DFT results

fcc Cu
functional: GFN1-xTB (tight binding)
V/N: 14 A^3/atom
experiment: volume 11.79 Å³/atom (293 K, diffraction)

Nb3VS4Se4 (P3m1)
functional: PBE+D3(BJ)
V/N: 19 A^3/atom